Crystal	Symmetry	Method	Remark	Result	measured
KNi10Ge5	P4/m	r2SCAN	-	density 7.03 g/cm³; energy above competing phases 65 meV/atom; cohesive energy 4.37 eV/atom; states at Fermi level 0.53 per eV per atom	-
Pt2Bi	P63/mmc, no. 194	r2SCAN+rVV10	-	net moment 0.0 μB per atom	-
CaTaO3 (011)	Pnma, no. 62	r2SCAN	perhaps lowered by a distortion	surface energy 1.1 J/m²	-
Y3Mn4Fe4ScO16	P1, no. 1	r2SCAN	-	energy of formation -2.6 eV per atom	-
Ta4B4Sb	Immm, no. 71	r2SCAN	-	net moment 0.0 μB per atom	-
Li2SnSe3	Cmc21, no. 36	r2SCAN+rVV10	-	volume 26 Å³ per atom	Li2SnSe3 (Cc): volume 25.08 Å³/atom (173 K, diffraction)
double perovskite Ba2CaTeO6	-	HSE06	-	computed band gap 5.3 eV	-
CsYAc2Sb2Te2	R-3m, no. 166	HSE06	-	computed least direct gap 1.55 eV; computed band gap with spin-orbit coupling 0.45 eV	-